First-principles data

[r²SCAN+D4] BiClMoO4 (space group C2/m, #12): volume = 16.1 Å³ per atom
[r²SCAN] Ca2GaGe4NiY4 (space group P2_1/m, #11): volume = 23.1 Å³ per atom
[r²SCAN+U] MoO5V (space group C2/m, #12): volume = 13.2 Å³ per atom [measured: MoO5V (P4/n): volume 13.30 Å³/atom (diffraction)]
[r²SCAN] TiRu3 (space group Pm-3m): volume = 14.0 Å³ per atom